DFT results

Formula; Space group; observed; Theory; Result
Sr3Ir2Ge3; Cmcm; -; r2SCAN; "L* (CIELAB colour) 72; CIELAB a* -1; b* (CIELAB color) 5; C* value in CIELAB color space 5"
FeCuSe4; P2/m; -; r2SCAN; elastic stiffness constant C46 -1.2 GPa
Ru4BaB4; P4_2/n; -; r2SCAN; "real part of the dielectric function at 633 nm 6.3; imaginary permittivity ε″ at 633 nm 22"
Pb3Sb2Te2S4; R-3m; -; r2SCAN+rVV10; "hole effective mass mh* in the (001) plane 0.16 mₑ; hole effective mass along the c axis 0.18 mₑ"
GaTaO4; Pnc2; GaTaO4 (P2/c): band gap = 4.61 eV (powder, diffuse reflectance); r2SCAN; computed E_gap 3.98 eV
Pd3Pt4Cu; C2/m; -; r2SCAN; "L* (CIELAB colour) 89; CIELAB a* 0.00; b* (CIELAB color) 4; C* value in CIELAB color space 4"
Zn3RhSc4; P4/mmm; -; r2SCAN; "per-atom electron population of the occupied Sc(3d) states 2.0; scandium 3d band centre (filled states only, Fermi level at zero) -1.83 eV; per-atom electron population of the occupied Rh(4d) states 8.5; rhodium 4d band centre (filled states only, Fermi level at zero) -2.90 eV; per-atom electron population of the occupied Zn(3d) states 9.9; zinc 3d band centre (filled states only, Fermi level at zero) -7.25 eV"
Ca2Sc2CBi2; I4/mmm; -; r2SCAN; "elastic stiffness constant C11 144 GPa; elastic stiffness constant C12 37.1 GPa; elastic stiffness constant C13 19.9 GPa; elastic stiffness constant C33 110 GPa; elastic stiffness constant C44 25.9 GPa; elastic stiffness constant C66 65.4 GPa"
FrGa(SeO4)2; C2/m; -; r2SCAN; "nearest-neighbour bond length d(Se–O) 1.62 Å; nearest-neighbour bond length d(Ga–O) 1.94 Å; nearest-neighbour bond length d(Fr–O) 3.18 Å"
Ca2YGa6; P6/mmm; -; r2SCAN; "modulus of rigidity (G) 48.0 GPa; E 114 GPa; negative ratio of transverse to axial strain 0.19; theoretical density 4.91 g/cm³; bulk modulus (K) 57.8 GPa; universal anisotropy 0.55"
Zr3Ge; I-4; -; r2SCAN; "average Bader charge of Zr 0.68 e; average Bader charge of Ge -2.05 e"
La5Pd2Ga; I4/mcm; -; r2SCAN; mean atomic volume 28.5 Å3/atom
Ni2UP2; I4/mmm; -; r2SCAN; "per-atom electron population of the occupied U(6d) states 2.9; per-atom electron population of the occupied U(5f) states 3.0; uranium 5f band centre (filled states only, Fermi level at zero) -0.72 eV; per-atom electron population of the occupied Ni(3d) states 8.9; nickel 3d band centre (filled states only, Fermi level at zero) -2.48 eV; per-atom electron population of the occupied P(3p) states 3.5"
KCs2AsCl6; Fm-3m; -; r2SCAN+rVV10; "per-atom electron population of the occupied Cs(5p) states 6.0; centre of gravity of the occupied Cs 5p states with respect to the top of the valence band -6.88 eV; per-atom electron population of the occupied K(3p) states 6.0; centre of gravity of the occupied K 3p states with respect to the top of the valence band -11.92 eV; per-atom electron population of the occupied As(4s) states 2.0; centre of gravity of the occupied As 4s states with respect to the top of the valence band -8.85 eV"
OsNaKCl6; P312; -; HSE06; computed smallest direct gap 1.64 eV
AuAgPdCa; I-4m2; -; r2SCAN; "nearest-neighbour bond length d(Ca–Au) 2.97 Å; nearest-neighbour bond length d(Ca–Pd) 2.97 Å; nearest-neighbour bond length d(Pd–Ag) 2.97 Å"
TaGa2Sr3O9; P-3m1; -; r2SCAN; "per-atom electron population of the occupied Ga(4s) states 0.5; gallium 4s band centre (filled states only, Fermi level at zero) -6.18 eV; per-atom electron population of the occupied Ga(4p) states 0.7; gallium 4p band centre (filled states only, Fermi level at zero) -3.82 eV; per-atom electron population of the occupied Ta(5d) states 2.4; tantalum 5d band centre (filled states only, Fermi level at zero) -3.77 eV"
Zr5Ti; P-62m; -; r2SCAN; E_f 0.04 eV atom⁻¹
TiCaCsBr6; C2; -; r2SCAN+U+rVV10; mean atomic volume 38.5 Å3/atom
ZnRh4La2As3; P-4m2; -; r2SCAN; "σ_abs/V for a small spherical nanoparticle in water at λ = 400–700 nm 16 μm²/μm³; σ_abs/V for a small spherical nanoparticle in water at λ = 700–1350 nm 5.9 μm²/μm³"
Ca2Pd2Cd; Immm; -; r2SCAN; "bare conduction-electron plasma energy Ep 5.20 eV; minimum unscreened plasma energy over polarizations 4.56 eV; LSPR quality factor −ε′/ε″ (λ = 633 nm) 0.39; opaque-surface solar absorptance α_sol 38 %; light transmittance τv of a 10 nm layer 41 %; average interband contribution to Im(ε) in the 800–2500 nm range 21"
PaSr2Tl3O6; C2/m; -; r2SCAN; "hole effective mass at 7° from the normal to the ab plane 0.86 mₑ; effective hole mass parallel to b 0.94 mₑ; effective mass of holes at 7° to the a-axis 2.7 mₑ"
CoVTa; Amm2; -; r2SCAN; "modulus of rigidity (G) 83.7 GPa; E 222 GPa; negative ratio of transverse to axial strain 0.32; theoretical density 11.7 g/cm³; bulk modulus (K) 208 GPa; universal anisotropy 0.08"
Al3Zn2NiHf3; P-62m; -; r2SCAN; maximum ρλ over the transport axes 23.5 ×10⁻¹⁶ Ω m²